Relaxed structures from a DFT study of Ta on Be's site in BeO (P63mc)

They can include metastable forms and reference structures, such as a clean host or a free molecule. Learned potentials proposed many of the starting structures, and made any amorphous part.

A periodic cell (Be51O52Ta, charge -2, atomic moments summing to 0.7 μB), relaxed in r2SCAN with forces of up to 0.57 eV/Å left:
104
Lattice="6.7271 6.991 0 -2.6908 9.3213 0 4.0363 2.3303 8.741" pbc="T T T"
Be 0.019 6.204 0.011
Be 1.322 8.555 0.011
Be 2.731 10.881 0.008
Be 1.326 13.181 0.005
Be 4.026 13.269 0.002
Be 1.394 4.02 0.083
Be 5.308 6.152 0.051
Be -1.278 8.472 0.066
Be 3.946 8.538 0.065
Be 0.098 10.836 0.051
Be 5.339 11.024 0.103
O 2.696 6.263 1.65
O 2.696 10.877 1.65
O 4.052 13.239 1.647
O 1.38 3.946 1.721
O 4.046 3.894 1.657
O 0.01 6.229 1.68
O 5.399 6.222 1.693
O -1.341 8.537 1.72
O 1.335 8.565 1.678
O 4.017 8.582 1.716
O 0.022 10.876 1.685
O 5.34 10.932 1.756
O 6.738 8.592 1.937
Be 2.733 12.427 2.14
Be 2.67 3.102 2.168
Be 1.363 5.477 2.223
Be 4.038 5.488 2.162
Be 0.004 7.781 2.234
Be 2.685 7.8 2.223
Be 5.391 7.803 2.246
Be 1.352 10.116 2.219
Be 4.03 10.124 2.245
Be 5.388 12.469 2.237
Be 4.038 14.776 2.224
Be -1.347 10.118 2.255
Be 6.727 10.145 2.26
O 2.629 3.083 3.744
O 4.03 5.5 3.747
O 2.768 12.41 3.72
O 1.357 5.472 3.85
O 0.01 7.784 3.877
O 2.683 7.804 3.857
O 5.36 7.785 3.893
O 8.086 7.757 3.904
O 1.354 10.119 3.851
O 4.043 10.112 3.878
O 6.716 10.149 3.902
O 5.407 12.463 3.869
O 4.036 14.773 3.852
Be 4.042 3.874 4.051
Be 1.351 3.906 4.381
Be 2.703 6.24 4.386
Be 5.37 6.229 4.39
Be 1.348 8.575 4.416
Be 4.033 8.564 4.417
Be 6.728 8.565 4.391
Be 0.001 10.899 4.405
Be 2.696 10.908 4.396
Be 5.382 10.906 4.417
Be 4.043 13.221 4.377
Be 6.751 13.225 4.427
Be 5.376 15.542 4.431
O 4.053 3.811 5.5
O 5.386 6.236 5.996
O 2.703 6.253 5.989
O 1.341 8.574 6.05
O 6.732 8.567 6.046
O 9.416 8.557 6.021
O 2.696 10.886 6.014
O 8.058 10.901 5.997
O 4.07 13.216 5.995
O 4.036 8.562 6.052
O 5.374 10.9 6.053
O 6.756 13.219 6.057
O 5.372 15.534 6.062
Be 4.048 5.135 6.428
Be 2.82 3.304 6.486
Be 2.577 12.615 6.498
Be 2.698 7.767 6.569
Be 5.379 7.757 6.565
Be 8.086 7.788 6.568
Be 4.016 10.131 6.579
Be 6.744 10.125 6.565
Be 1.345 10.181 6.565
Be 8.198 12.404 6.599
Be 5.393 12.454 6.569
Be 3.941 14.723 6.594
Be 6.726 14.77 6.571
O 8.033 7.7 8.232
O 5.439 7.841 8.222
O 2.64 7.862 8.229
O 4.063 10.039 8.237
O 6.664 10.139 8.224
O 5.469 12.445 8.226
O 6.733 14.773 8.233
O 8.06 17.14 8.239
O 6.705 5.418 8.264
O 9.071 9.9 8.305
O 3.03 12.215 8.294
O 8.116 12.445 8.268
Ta 4.04 3.967 8.353
O 4.034 5.893 8.46
Be 6.739 8.595 8.736

A periodic cell (Be51O52Ta, charge -2, net moment 1 μB), relaxed in HSE06 with forces of up to 0.16 eV/Å left:
104
Lattice="6.7271 6.991 0 -2.6908 9.3213 0 4.0363 2.3303 8.741" pbc="T T T"
Be 1.409 3.949 0
Be -1.407 8.587 0.007
Be 0.136 10.889 0.022
Be 2.755 10.864 0.006
Be 1.348 13.142 -0.001
Be 5.313 6.084 0.078
Be 3.831 8.535 0.081
O 0.003 6.206 1.648
O 5.393 10.874 1.645
O 1.365 3.882 1.658
O 4.041 3.862 1.663
O 2.689 6.218 1.651
O 5.362 6.174 1.704
O -1.349 8.543 1.662
O 1.313 8.548 1.66
O 6.683 8.541 1.742
O 3.979 8.558 1.696
O 0.013 10.886 1.671
O 2.703 10.867 1.66
O 4.046 13.187 1.651
Be 2.704 3.103 2.22
Be 1.347 5.433 2.184
Be 4.026 5.425 2.2
Be -0.016 7.765 2.189
Be 2.659 7.769 2.208
Be 5.366 7.767 2.189
Be -1.382 10.107 2.164
Be 1.34 10.093 2.207
Be 4.042 10.1 2.199
Be 6.727 10.074 2.179
Be 2.707 12.42 2.188
Be 5.391 12.422 2.18
Be 4.039 14.748 2.179
O 1.356 5.432 3.825
O 4.04 5.462 3.814
O -0.006 7.751 3.823
O 2.688 7.768 3.825
O 5.369 7.777 3.84
O 8.067 7.761 3.828
O 1.343 10.093 3.836
O 4.046 10.096 3.832
O 6.731 10.103 3.836
O 2.724 12.419 3.809
O 5.408 12.416 3.819
O 4.048 14.756 3.821
O 2.718 3.119 3.874
Be 1.35 3.876 4.383
Be 4.107 3.924 4.406
Be 2.695 6.221 4.359
Be 5.405 6.232 4.358
Be 1.34 8.534 4.422
Be 4.028 8.543 4.376
Be 6.727 8.547 4.364
Be -0.006 10.861 4.388
Be 2.684 10.866 4.367
Be 5.382 10.874 4.376
Be 4.072 13.205 4.362
Be 6.747 13.197 4.384
Be 5.394 15.529 4.365
O 4.412 4.129 5.924
O 2.718 6.212 5.975
O 5.479 6.322 5.983
O 1.347 8.412 5.972
O 4.031 8.547 6.019
O 9.306 8.496 5.981
O 6.721 8.565 6.024
O 2.712 10.888 5.966
O 5.345 10.871 6.017
O 7.982 10.863 6.001
O 4.181 13.225 5.972
O 6.775 13.163 6.02
O 5.404 15.507 6.003
Be 4.111 5.571 6.463
Be 2.652 7.783 6.53
Be 2.819 12.418 6.508
Be 6.781 14.746 6.533
Be 4.072 14.751 6.526
Be 8.055 7.705 6.56
Be 5.397 7.811 6.559
Be 3.983 10.095 6.562
Be 6.66 10.105 6.562
Be 5.442 12.427 6.561
Be 8.147 12.38 6.556
Be 9.12 9.942 6.716
Be 1.287 10.835 6.809
O 4.124 5.75 8.102
O 3.127 12.338 8.109
Ta 3.868 3.702 8.166
O 6.745 5.419 8.198
O 8.01 7.63 8.215
O 2.676 7.777 8.202
O 5.413 7.823 8.216
O 3.983 10.057 8.209
O 6.557 10.118 8.214
O 5.503 12.431 8.223
O 8.137 12.395 8.223
O 6.738 14.714 8.211
O 8.022 16.999 8.243
O 8.83 9.799 8.303
Be 4.028 8.544 8.727
Be 6.732 8.561 8.734
Be 5.283 10.882 8.739
Be 9.459 13.25 8.734
Be 8.07 15.507 8.709

A periodic cell (Be51O52Ta, charge -3), relaxed in HSE06 with forces of up to 0.17 eV/Å left:
104
Lattice="6.7271 6.991 0 -2.6908 9.3213 0 4.0363 2.3303 8.741" pbc="T T T"
Be 1.38 4.006 0.088
Be 5.295 6.125 0.087
Be -1.271 8.445 0.109
Be 3.912 8.53 0.11
Be 0.129 10.822 0.088
Be 5.343 11.008 0.11
O 4.037 3.879 1.618
O 0.006 6.203 1.649
O 2.682 6.247 1.614
O 2.699 10.85 1.611
O 4.053 13.215 1.61
O 1.373 3.932 1.706
O 5.398 6.178 1.707
O -1.341 8.486 1.736
O 1.329 8.541 1.65
O 3.988 8.57 1.742
O 0.047 10.868 1.704
O 5.337 10.909 1.742
O 6.731 8.553 1.797
Be 2.673 3.091 2.138
Be 4.023 5.471 2.121
Be 2.732 12.402 2.079
Be 1.352 5.463 2.211
Be 0.007 7.751 2.232
Be 2.667 7.778 2.219
Be 5.376 7.77 2.212
Be -1.338 10.081 2.215
Be 1.364 10.087 2.206
Be 4.019 10.111 2.233
Be 6.722 10.117 2.212
Be 5.38 12.45 2.215
Be 4.038 14.732 2.226
O 2.629 3.073 3.704
O 4.02 5.505 3.687
O 2.758 12.382 3.659
O 1.346 5.455 3.829
O 0.01 7.763 3.833
O 2.686 7.772 3.833
O 8.072 7.759 3.842
O 1.358 10.089 3.826
O 5.386 12.436 3.831
O 4.032 14.746 3.843
Be 4.042 3.878 3.935
O 5.376 7.773 3.853
O 4.038 10.092 3.857
O 6.714 10.116 3.854
Be 0.002 10.867 4.349
Be 1.344 3.899 4.353
Be 2.685 6.218 4.36
Be 5.381 6.21 4.351
Be 1.342 8.535 4.442
Be 4.028 8.538 4.39
Be 6.734 8.546 4.376
Be 2.687 10.871 4.354
Be 5.379 10.889 4.389
Be 4.035 13.2 4.355
Be 6.724 13.219 4.441
Be 5.392 15.53 4.438
O 4.058 3.881 5.388
O 2.751 6.205 5.957
O 5.359 6.231 5.957
O 1.369 8.422 5.994
O 4.041 8.543 6.021
O 6.726 8.555 6.018
O 9.401 8.595 5.951
O 2.719 10.887 5.957
O 5.375 10.871 6.02
O 8.073 10.851 5.955
O 3.999 13.155 5.956
O 6.606 13.247 5.991
O 5.474 15.613 5.993
Be 2.924 3.233 6.314
Be 4.043 5.178 6.322
Be 2.474 12.555 6.333
Be 2.664 7.739 6.526
Be 5.386 7.745 6.529
Be 8.109 7.758 6.514
Be 4.011 10.107 6.538
Be 6.75 10.121 6.532
Be 5.374 12.462 6.52
Be 6.728 14.756 6.484
Be 6.137 5.091 6.769
Be 1.345 10.784 6.768
Be 8.692 12.075 6.78
O 8.037 7.702 8.207
O 2.652 7.831 8.209
O 5.425 7.815 8.194
O 4.05 10.033 8.209
O 6.663 10.124 8.201
O 5.458 12.425 8.202
O 6.73 14.755 8.207
Ta 4.026 3.886 8.268
O 6.673 5.386 8.28
O 8.145 12.404 8.281
O 8.06 17.159 8.272
O 4.03 5.83 8.479
O 9.07 9.909 8.478
O 3.021 12.223 8.467
Be 4.045 8.521 8.722
Be 6.734 8.576 8.702
Be 5.352 10.875 8.723
Be 6.775 13.197 8.678
Be 5.362 15.493 8.671
Be 8.055 15.577 8.679

A periodic cell (Be51O52Ta, charge -4, net moment 1 μB), relaxed in HSE06 with forces of up to 0.13 eV/Å left:
104
Lattice="6.7271 6.991 0 -2.6908 9.3213 0 4.0363 2.3303 8.741" pbc="T T T"
Be 1.368 3.935 0.068
Be 5.306 6.132 0.105
Be -1.27 8.418 0.099
Be 3.9 8.541 0.124
Be 0.067 10.84 0.066
Be 5.315 11.022 0.105
O 4.041 3.882 1.624
O 0.008 6.192 1.647
O 2.685 6.246 1.613
O 1.321 8.541 1.646
O 2.688 10.858 1.613
O 4.053 13.211 1.615
O 1.371 3.923 1.701
O 5.403 6.156 1.731
O -1.343 8.48 1.736
O 0.036 10.866 1.698
O 5.324 10.909 1.748
O 6.716 8.549 1.807
O 3.962 8.586 1.766
Be 2.669 3.087 2.127
Be 4.024 5.466 2.126
Be 2.729 12.404 2.083
Be 1.353 5.453 2.2
Be 0.004 7.746 2.221
Be 2.658 7.778 2.219
Be 5.366 7.766 2.191
Be -1.348 10.086 2.196
Be 1.353 10.09 2.194
Be 4.006 10.117 2.24
Be 6.72 10.109 2.196
Be 5.378 12.445 2.213
Be 4.043 14.727 2.233
O 2.632 3.075 3.7
O 4.017 5.506 3.691
O 2.758 12.382 3.663
O 1.345 5.453 3.823
O 0.012 7.759 3.821
O 2.683 7.768 3.832
O 5.371 7.773 3.85
O 8.072 7.761 3.833
O 1.356 10.088 3.821
O 6.711 10.118 3.85
O 5.386 12.434 3.829
O 4.038 14.743 3.847
Be 4.042 3.879 3.939
O 4.034 10.094 3.863
Be 0.001 10.869 4.349
Be 1.342 3.898 4.354
Be 2.683 6.215 4.366
Be 5.386 6.211 4.356
Be 1.341 8.531 4.438
Be 4.028 8.535 4.391
Be 6.732 8.546 4.368
Be 2.683 10.87 4.366
Be 5.377 10.889 4.392
Be 4.037 13.202 4.367
Be 6.723 13.218 4.439
Be 5.398 15.535 4.434
O 4.065 3.884 5.389
O 5.375 6.239 5.95
O 9.404 8.606 5.944
O 2.751 6.205 5.955
O 1.375 8.406 5.98
O 4.046 8.536 6.019
O 6.732 8.56 6.011
O 2.717 10.876 5.96
O 5.373 10.87 6.019
O 8.066 10.857 5.95
O 4.006 13.156 5.954
O 6.597 13.254 5.982
O 5.507 15.634 5.976
Be 2.941 3.244 6.32
Be 4.053 5.183 6.336
Be 2.484 12.565 6.355
Be 2.664 7.734 6.525
Be 5.399 7.737 6.535
Be 8.124 7.766 6.511
Be 4.007 10.099 6.542
Be 6.751 10.127 6.531
Be 5.37 12.471 6.527
Be 6.734 14.76 6.478
Be 6.084 5.063 6.819
Be 1.344 10.855 6.8
Be 8.735 12.05 6.804
O 8.058 7.713 8.201
O 2.639 7.849 8.203
O 5.446 7.803 8.19
O 4.064 10.001 8.205
O 6.661 10.127 8.196
O 5.457 12.431 8.198
O 6.746 14.759 8.204
Ta 4.029 3.896 8.268
O 6.756 5.424 8.258
O 8.126 12.415 8.283
O 8.057 17.147 8.274
O 3.064 12.151 8.439
O 3.987 5.904 8.468
O 9.045 9.906 8.598
Be 4.059 8.492 8.711
Be 6.746 8.572 8.694
Be 5.343 10.881 8.71
Be 6.762 13.201 8.67
Be 5.388 15.507 8.66
Be 8.055 15.585 8.674

A periodic cell (Be51O52Ta, charge -5), relaxed in HSE06:
104
Lattice="6.7271 6.991 0 -2.6908 9.3213 0 4.0363 2.3303 8.741" pbc="T T T"
Be 1.331 3.517 0.121
Be 5.313 6.151 0.11
Be -1.253 8.397 0.09
Be 3.9 8.546 0.121
Be 5.288 11.038 0.099
Be -0.364 11.066 0.135
O 4.042 3.882 1.635
O 0.004 6.189 1.642
O 2.68 6.236 1.612
O 1.315 8.539 1.637
O 2.678 10.863 1.609
O 4.055 13.21 1.618
O 1.351 3.902 1.725
O 5.397 6.142 1.741
O -1.347 8.483 1.732
O 0.005 10.869 1.722
O 5.317 10.905 1.748
O 6.687 8.534 1.836
O 3.94 8.59 1.773
Be 2.66 3.088 2.148
Be 4.014 5.458 2.128
Be 2.725 12.403 2.083
Be 1.346 5.439 2.172
Be 0.005 7.745 2.205
Be 2.642 7.773 2.21
Be 5.341 7.758 2.183
Be -1.364 10.093 2.211
Be 1.336 10.093 2.157
Be 3.992 10.12 2.237
Be 6.712 10.097 2.209
Be 5.382 12.442 2.209
Be 4.042 14.726 2.233
O 2.643 3.084 3.722
O 4.012 5.506 3.696
O 2.761 12.381 3.665
O 1.343 5.45 3.815
O 0.012 7.761 3.807
O 2.677 7.764 3.827
O 8.071 7.763 3.839
O 1.352 10.089 3.811
O 5.387 12.432 3.824
O 4.042 14.745 3.847
O 5.362 7.769 3.852
O 4.028 10.095 3.862
O 6.709 10.117 3.858
Be 4.052 3.885 3.956
Be 1.342 3.903 4.364
Be 2.678 6.212 4.367
Be 5.384 6.212 4.362
Be 1.34 8.532 4.428
Be 4.022 8.532 4.391
Be 6.727 8.544 4.374
Be 0.006 10.872 4.354
Be 2.678 10.869 4.367
Be 5.375 10.887 4.397
Be 4.042 13.201 4.373
Be 6.723 13.22 4.429
Be 5.406 15.539 4.431
O 4.104 3.9 5.405
O 5.383 6.238 5.946
O 9.417 8.621 5.946
O 2.754 6.203 5.955
O 1.384 8.406 5.968
O 4.041 8.536 6.007
O 6.745 8.561 6.002
O 2.719 10.877 5.961
O 5.375 10.857 6.009
O 8.073 10.864 5.956
O 4.017 13.157 5.952
O 6.599 13.267 5.963
O 5.531 15.651 5.962
Be 2.985 3.266 6.338
Be 4.077 5.205 6.364
Be 2.522 12.566 6.39
Be 2.67 7.736 6.527
Be 8.135 7.777 6.513
Be 4.013 10.094 6.548
Be 6.757 10.126 6.539
Be 6.743 14.763 6.476
Be 5.405 7.737 6.563
Be 5.388 12.47 6.559
Be 6.137 5.088 6.832
Be 1.351 10.871 6.81
Be 8.751 12.046 6.819
O 5.447 7.845 8.15
O 5.527 12.373 8.146
O 6.893 5.487 8.185
O 8.09 7.742 8.197
O 2.631 7.87 8.198
O 4.07 9.984 8.201
O 6.685 10.112 8.194
O 6.778 14.765 8.199
Ta 4.072 3.915 8.299
O 8.129 12.419 8.284
O 8.057 17.152 8.277
O 3.93 5.938 8.408
O 3.077 12.1 8.375
Be 6.735 13.187 8.647
Be 4.093 8.463 8.687
Be 6.728 8.55 8.676
O 9.077 9.934 8.659
Be 5.35 10.902 8.678
Be 5.44 15.535 8.657
Be 8.06 15.593 8.672

A periodic cell (Be51O52Ta, charge -1, net moment 2 μB), relaxed in HSE06 with forces of up to 0.16 eV/Å left:
104
Lattice="6.7271 6.991 0 -2.6908 9.3213 0 4.0363 2.3303 8.741" pbc="T T T"
Be 5.334 6.133 0.004
Be 0.02 6.199 0.004
Be 2.748 6.273 0.008
Be 2.688 10.877 0.002
Be 1.322 13.165 0.013
Be 3.98 13.25 0.007
Be 1.435 4.059 0.086
Be 5.298 11.046 0.077
O -1.352 8.531 1.645
O 1.344 8.538 1.649
O 4.04 8.551 1.642
O 0 10.858 1.643
O 1.383 3.928 1.704
O 4.034 3.872 1.669
O 0.006 6.212 1.663
O 2.719 6.232 1.673
O 5.375 6.212 1.66
O 6.733 8.603 1.745
O 2.687 10.872 1.653
O 5.35 10.922 1.699
O 4.016 13.22 1.664
Be 2.692 3.092 2.2
Be 4.042 5.427 2.22
Be 1.365 5.468 2.216
Be -0.003 7.768 2.185
Be 2.705 7.778 2.188
Be 5.403 7.794 2.17
Be -1.372 10.107 2.167
Be 1.342 10.087 2.175
Be 4.038 10.096 2.187
Be 6.727 10.124 2.197
Be 2.687 12.42 2.197
Be 5.375 12.456 2.209
Be 4.025 14.769 2.19
O 2.677 3.074 3.832
O 1.358 5.454 3.85
O 8.062 7.739 3.823
O -0.005 7.76 3.834
O 2.698 7.772 3.833
O 5.376 7.763 3.833
O 1.344 10.076 3.813
O 4.049 10.081 3.828
O 6.724 10.121 3.849
O 2.704 12.397 3.83
O 5.39 12.436 3.844
O 4.026 14.752 3.834
O 4.038 5.403 3.882
Be 6.73 8.548 4.349
Be -0.016 10.828 4.348
Be 4.035 3.811 4.428
Be 1.345 3.889 4.359
Be 2.707 6.22 4.391
Be 5.377 6.217 4.384
Be 1.34 8.532 4.363
Be 4.046 8.534 4.375
Be 2.697 10.831 4.35
Be 5.383 10.876 4.375
Be 4.037 13.199 4.359
Be 6.735 13.205 4.386
Be 5.367 15.519 4.375
O 4.034 3.506 5.993
O 2.678 6.294 6.014
O 5.417 6.293 6.011
O 1.315 8.533 6.004
O 4.055 8.527 6.029
O 6.752 8.567 6.007
O 2.726 10.741 5.973
O 5.381 10.869 6.023
O 8.067 10.882 5.984
O 4.05 13.18 5.983
O 6.739 13.193 6.024
O 5.349 15.484 6.021
O 6.676 17.738 5.968
Be 9.328 9.956 6.467
Be 1.326 10.071 6.529
Be 2.774 12.278 6.465
Be 8.045 7.704 6.556
Be 2.66 7.818 6.568
Be 5.43 7.818 6.568
Be 4.059 10.055 6.566
Be 6.738 10.115 6.553
Be 5.399 12.422 6.554
Be 8.132 12.427 6.565
Be 3.972 14.722 6.565
Be 6.707 14.739 6.554
Be 4.052 5.798 6.732
O 9.148 9.841 8.077
O 2.952 12.166 8.08
Ta 4.042 4.124 8.22
O 6.698 5.414 8.222
O 8.038 7.68 8.216
O 2.598 7.903 8.214
O 5.489 7.892 8.218
O 4.075 10.032 8.214
O 6.717 10.143 8.204
O 5.424 12.428 8.204
O 8.07 12.475 8.21
O 6.703 14.755 8.212
O 8.043 17.092 8.189
O 4.042 6.115 8.296
Be 2.718 10.78 8.736
Be 5.383 10.867 8.734
Be 8.085 10.876 8.723
Be 4.055 13.151 8.732

A periodic cell (Be51O52Ta, charge -1), relaxed in HSE06:
104
Lattice="6.7271 6.991 0 -2.6908 9.3213 0 4.0363 2.3303 8.741" pbc="T T T"
Be 5.308 6.145 0.012
Be 0.016 6.211 0.007
Be 2.72 6.253 0.005
Be -1.297 8.473 0.006
Be 3.975 8.527 0.011
Be 0.074 10.829 0.01
Be 2.727 10.874 0.003
Be 1.32 13.163 0.011
Be 3.996 13.263 0.002
Be 1.412 4.033 0.085
Be 5.324 11.043 0.084
O -1.349 8.544 1.648
O 0.008 10.862 1.646
O 2.697 10.871 1.649
O 1.375 3.927 1.701
O 4.035 3.873 1.661
O 0.005 6.22 1.664
O 2.709 6.233 1.666
O 5.37 6.218 1.657
O 1.342 8.544 1.654
O 4.029 8.553 1.65
O 5.353 10.923 1.701
O 4.026 13.23 1.654
O 6.724 8.605 1.762
Be 2.688 3.095 2.193
Be 4.037 5.431 2.211
Be 1.361 5.467 2.215
Be -0.004 7.776 2.194
Be 2.696 7.776 2.198
Be 5.399 7.8 2.176
Be -1.374 10.122 2.171
Be 1.347 10.093 2.184
Be 4.04 10.101 2.198
Be 6.725 10.123 2.205
Be 2.696 12.425 2.182
Be 5.379 12.459 2.21
Be 4.026 14.778 2.187
O 2.668 3.076 3.812
O 1.357 5.456 3.845
O 8.063 7.744 3.832
O -0.004 7.766 3.841
O 2.694 7.772 3.838
O 5.37 7.761 3.84
O 1.347 10.084 3.819
O 4.047 10.085 3.833
O 2.718 12.402 3.804
O 5.397 12.44 3.841
O 4.027 14.758 3.827
O 4.036 5.407 3.86
O 6.719 10.119 3.853
Be 4.044 13.205 4.349
Be 4.037 3.809 4.384
Be 1.341 3.89 4.351
Be 2.708 6.216 4.391
Be 5.371 6.211 4.384
Be 1.341 8.54 4.372
Be 4.043 8.537 4.378
Be 6.726 8.545 4.353
Be -0.015 10.842 4.358
Be 2.697 10.847 4.361
Be 5.381 10.88 4.375
Be 6.741 13.208 4.391
Be 5.366 15.524 4.382
O 4.037 3.51 5.915
O 2.688 6.278 6.012
O 5.398 6.265 6.011
O 1.324 8.539 6.014
O 4.05 8.533 6.029
O 6.736 8.556 6.012
O 2.725 10.768 5.981
O 5.381 10.873 6.022
O 8.047 10.884 5.971
O 4.074 13.192 5.968
O 6.754 13.195 6.032
O 5.349 15.491 6.029
O 6.675 17.76 5.979
Be 9.334 10.024 6.467
Be 1.33 10.094 6.525
Be 6.728 10.105 6.547
Be 2.774 12.352 6.466
Be 5.409 12.426 6.549
Be 8.046 7.716 6.553
Be 2.672 7.805 6.561
Be 5.408 7.793 6.562
Be 4.051 10.069 6.56
Be 8.155 12.408 6.569
Be 3.961 14.714 6.569
Be 6.713 14.744 6.553
Be 4.041 5.666 6.731
O 9.086 9.876 8.086
O 3.02 12.204 8.082
Ta 4.037 3.999 8.209
O 6.684 5.402 8.233
O 8.03 7.682 8.217
O 2.62 7.888 8.216
O 5.453 7.862 8.219
O 4.067 10.041 8.214
O 6.681 10.126 8.206
O 5.464 12.431 8.207
O 8.13 12.433 8.229
O 6.719 14.757 8.213
O 8.047 17.129 8.194
O 4.037 6.001 8.303
Be 5.371 10.872 8.738

A periodic cell (Be51O52Ta, net moment 1 μB), relaxed in HSE06 with forces of up to 0.27 eV/Å left:
104
Lattice="6.7271 6.991 0 -2.6908 9.3213 0 4.0363 2.3303 8.741" pbc="T T T"
Be 5.301 6.146 0.022
Be 0.012 6.214 0.006
Be 2.7 6.241 0.007
Be -1.288 8.475 0.018
Be 1.331 8.54 0.002
Be 3.92 8.543 0.015
Be 0.127 10.853 0.015
Be 2.735 10.885 0.008
Be 1.326 13.175 0.01
Be 4.007 13.257 0.007
Be 1.393 4.015 0.06
Be 5.343 11.024 0.059
O 0.01 10.87 1.649
O 1.366 3.911 1.686
O 4.034 3.878 1.66
O 0.003 6.219 1.659
O 2.7 6.226 1.663
O 5.366 6.215 1.658
O -1.342 8.544 1.651
O 1.343 8.545 1.654
O 4.027 8.551 1.65
O 2.699 10.88 1.654
O 5.366 10.909 1.682
O 4.027 13.226 1.656
O 6.723 8.582 1.769
Be 2.692 3.104 2.196
Be 4.03 5.433 2.206
Be 1.352 5.458 2.205
Be 0.003 7.771 2.196
Be 2.69 7.77 2.199
Be 5.385 7.779 2.199
Be -1.359 10.105 2.192
Be 1.353 10.092 2.186
Be 4.041 10.103 2.194
Be 6.724 10.119 2.205
Be 2.692 12.432 2.189
Be 5.381 12.452 2.201
Be 4.029 14.774 2.187
O 2.684 3.093 3.838
O 1.351 5.45 3.841
O 0 7.766 3.841
O 2.691 7.766 3.843
O 5.371 7.758 3.849
O 8.072 7.753 3.837
O 1.348 10.086 3.822
O 4.044 10.086 3.833
O 2.7 12.418 3.833
O 5.391 12.436 3.837
O 4.034 14.763 3.829
O 4.035 5.42 3.854
O 6.72 10.113 3.85
Be -0.005 10.848 4.348
Be 2.696 10.85 4.346
Be 4.05 13.211 4.347
Be 1.332 3.893 4.352
Be 4.036 3.856 4.38
Be 2.697 6.212 4.381
Be 5.378 6.208 4.378
Be 1.344 8.539 4.371
Be 4.038 8.535 4.378
Be 6.725 8.545 4.36
Be 5.379 10.879 4.37
Be 6.735 13.208 4.377
Be 5.377 15.529 4.373
O 4.037 3.748 6.013
O 2.688 6.227 6.021
O 5.396 6.215 6.02
O 1.336 8.544 6.018
O 4.042 8.527 6.027
O 6.731 8.544 6.016
O 2.706 10.812 5.979
O 5.372 10.874 6.019
O 8.042 10.883 5.981
O 4.076 13.2 5.976
O 6.748 13.203 6.025
O 5.369 15.509 6.024
O 6.701 17.804 5.98
Be 9.313 10.013 6.455
Be 1.336 10.098 6.537
Be 6.708 10.098 6.545
Be 2.796 12.342 6.451
Be 5.415 12.426 6.548
Be 4.04 5.553 6.641
Be 8.052 7.73 6.552
Be 2.679 7.785 6.564
Be 5.395 7.773 6.562
Be 4.046 10.069 6.554
Be 8.1 12.422 6.555
Be 4.019 14.735 6.556
Be 6.725 14.754 6.556
O 9.066 9.915 8.088
O 3.043 12.245 8.082
O 6.697 5.406 8.221
O 4.037 5.909 8.24
O 8.032 7.698 8.211
O 5.433 7.842 8.213
O 2.634 7.87 8.214
O 4.058 10.051 8.207
O 6.665 10.113 8.201
O 5.475 12.432 8.206
O 8.122 12.429 8.219
O 6.726 14.766 8.213
O 8.053 17.149 8.199
Ta 4.034 3.872 8.325

A periodic cell (Be51O52Ta, charge -5, net moment 2 μB), relaxed in HSE06:
104
Lattice="6.7271 6.991 0 -2.6908 9.3213 0 4.0363 2.3303 8.741" pbc="T T T"
Be 1.372 3.926 0.069
Be 5.352 6.192 0.075
Be -1.31 8.434 0.092
Be 3.89 8.569 0.113
Be 0.081 10.854 0.067
Be 5.304 10.992 0.117
O 4.049 3.889 1.627
O 0.005 6.187 1.645
O 2.687 6.252 1.609
O 1.313 8.542 1.643
O 2.68 10.861 1.618
O 4.051 13.207 1.619
O 1.392 3.933 1.716
O 5.406 6.169 1.721
O -1.348 8.475 1.739
O 0.045 10.875 1.707
O 3.955 8.597 1.767
O 6.726 8.557 1.829
O 5.303 10.912 1.769
Be 2.677 3.093 2.135
Be 4.031 5.476 2.115
Be 2.728 12.406 2.086
Be 1.357 5.456 2.198
Be -0.002 7.744 2.211
Be 2.659 7.781 2.209
Be 5.371 7.777 2.163
Be -1.351 10.089 2.184
Be 1.35 10.09 2.195
Be 3.998 10.119 2.246
Be 6.719 10.118 2.168
Be 5.373 12.443 2.214
Be 4.038 14.732 2.223
O 2.636 3.077 3.708
O 4.019 5.505 3.687
O 2.758 12.38 3.665
O 1.346 5.458 3.823
O 0.012 7.758 3.813
O 2.683 7.765 3.824
O 5.37 7.776 3.843
O 8.076 7.761 3.83
O 1.355 10.082 3.82
O 6.711 10.124 3.847
O 5.385 12.436 3.829
O 4.037 14.744 3.841
Be 4.044 3.881 3.949
O 4.031 10.092 3.869
Be 1.34 3.901 4.364
Be 2.686 6.213 4.371
Be 5.388 6.215 4.357
Be 1.342 8.524 4.435
Be 4.028 8.531 4.389
Be 6.733 8.551 4.36
Be 0.002 10.869 4.357
Be 2.68 10.864 4.374
Be 5.377 10.888 4.393
Be 4.036 13.204 4.369
Be 6.721 13.22 4.436
Be 5.399 15.538 4.429
O 4.074 3.881 5.397
O 5.385 6.244 5.944
O 9.403 8.601 5.94
O 4.009 13.154 5.949
O 2.758 6.2 5.954
O 1.376 8.383 5.968
O 4.046 8.528 6.015
O 6.732 8.565 6.005
O 2.719 10.86 5.956
O 5.364 10.869 6.017
O 8.054 10.864 5.953
O 6.583 13.259 5.972
O 5.513 15.639 5.967
Be 2.958 3.239 6.356
Be 4.051 5.162 6.36
Be 2.491 12.553 6.366
Be 2.662 7.719 6.528
Be 5.406 7.734 6.534
Be 8.131 7.77 6.514
Be 6.747 10.134 6.537
Be 5.366 12.472 6.528
Be 6.732 14.758 6.473
Be 3.998 10.088 6.55
Be 6.061 5.05 6.833
Be 1.346 10.884 6.832
Be 8.771 12.025 6.835
O 8.066 7.717 8.193
O 2.629 7.827 8.197
O 5.46 7.8 8.184
O 4.047 9.97 8.202
O 6.624 10.14 8.193
O 5.47 12.441 8.192
O 6.737 14.755 8.199
Ta 4.08 3.875 8.277
O 6.776 5.434 8.254
O 8.092 12.437 8.276
O 8.057 17.075 8.253
O 3.146 12.125 8.447
O 3.985 5.93 8.552
O 8.971 9.918 8.564
Be 4.053 8.463 8.701
Be 6.76 8.587 8.681
Be 5.306 10.886 8.698
Be 6.756 13.208 8.665
Be 5.396 15.524 8.654
Be 8.051 15.559 8.666
